Simulation summary

## PbGe (space group P63mc)
r2SCAN results
remark: without LO-TO splitting
highest Γ-point phonon frequency: 190 cm⁻¹

## LaCu₂Hg₂ (space group Fmmm, orthorhombic)
PBEsol results
a-axis lattice constant: 5.972 Å
cell length b: 5.982 Å
lattice parameter c: 11.37 Å
crystallographic density D_x: 10.91 g/cc
mean nearest-neighbour (NN) spacing: 2.656 Å
average distance from Hg to its 4 nearest neighbors: 2.695 Å

## wolframite InTaO₄, -1% biaxial strain parallel to (001)
optB88-vdW results
theoretical bandgap: 3.76 eV

## ordered AlP₀.₂Sb₀.₈ (space group Imm2, orthorhombic)
PBEsol results
polycrystalline longitudinal sound velocity: 5.013 km s⁻¹
speed of sound (shear waves, polycrystal): 2.807 km s⁻¹
Debye temperature from elastic constants: 309.4 K

## Hf₂WCu (space group P4/mmm, tetragonal), fixed Ti₂WCu cell
HSE06 results
theoretical bandgap: 0.00 eV

## Ta₂V₂CN₃ (space group Pmm2, orthorhombic)
PBEsol results
lowest optical-branch frequency at the BZ center (negative for an imaginary mode): 126.5 cm⁻¹
total EPC strength λ: 0.350
electron mean free path at 300 K: 6.067 nm

## Na₂SICl₃Br₂ (space group Fmm2, orthorhombic)
r2SCAN results
theoretical bandgap: 1.39 eV

## BaSrAsI (space group R3m, rhombohedral)
vdW-DF2 results
mean atomic volume: 41.7 Å3/atom

## Nb₂Pd₃ (space group Immm, orthorhombic), -3% [010] uniaxial strain
PBEsol results
remark: without LO-TO splitting
highest Γ-point phonon frequency: 218 cm⁻¹

## La₃YO₈ (space group Cm, monoclinic)
PBEsol results
effective mass of electrons: 1.32 m₀

## Sc₃FeO (space group Pm3̄m, cubic)
PBEsol results
elastic stiffness c44: 65.16 GPa
largest local spin magnetic moment μ_spin: 2.186 μ_B
ν_VRH: 0.295
polycrystalline longitudinal sound velocity: 6.328 km s⁻¹
speed of sound (shear waves, polycrystal): 3.413 km s⁻¹
Debye temperature from elastic constants: 453.3 K

## Sb₄Se₃ (space group R3̄m, rhombohedral), -2% [11̄00] uniaxial strain
rVV10 results
mean atomic volume: 29.5 Å3/atom

## Ga₂SSe₂ (space group Cm, monoclinic)
PBEsol results
remark: doubtful
static k value: 11.2

## BaCaSnBi (space group Pmmm)
MS-B86bl results
mean density of states in a window of roughly ±0.2 eV centred on E_F: 0.498 states/eV per atom
average band velocity magnitude at E_F: 7.783 10⁵ m/s

## TiRu₃Al₂ (space group Cmmm, orthorhombic)
r2SCAN+SOC results
mean atomic volume: 13.7 Å3/atom

## ordered HgGe₀.₅Si₀.₅As₂ (space group I4̄2m, tetragonal)
LDA results
mean atomic volume: 24.3 Å3/atom

## Fe₂Ni₃Pd (space group P4/mmm, tetragonal)
rev-vdW-DF2 results
net spin moment: 1.21 μ_B/atom

## MgAuGa (space group F4̄3m, cubic)
PET-OMAD-S (machine-learned potential) results
mean atomic volume: 19.7 Å3/atom
observed: MgAuGa (P-62m): volume = 17.62 Å³/atom (296 K, diffraction)

## SnGe2S6 (space group C2/c), on the lattice of SnGe2Se6
AM05 results
theoretical minimum direct band gap: 1.607 eV

## Ti₂PtS₄Se₂ (space group P3m1, trigonal), fixed Hf₂PtS₄Se₂ cell
r2SCAN+D3(BJ) results
remark: without LO-TO splitting
highest Γ-point phonon frequency: 330 cm⁻¹

## ordered In₀.₈Ga₀.₂P₀.₈As₀.₂ (space group I4̄m2, tetragonal), at p = 2 GPa
PBEsol results
remark: without LO-TO splitting
highest Γ-point phonon frequency: 344 cm⁻¹

## hexagonal CdTe, +3% biaxial strain parallel to (112̄0)
r2SCAN results
lowest optical-branch frequency at the BZ center (negative for an imaginary mode): 30.85 cm⁻¹

## ordered Ti₀.₂₅Hf₀.₇₅S₁.₂₅Se₀.₇₅ (space group P3m1, trigonal)
M11 results
theoretical minimum direct band gap: 5.210 eV

## NbTaAl2 (space group Cmmm)
SevenNet-0 (machine-learned potential) results
compression modulus: 189 GPa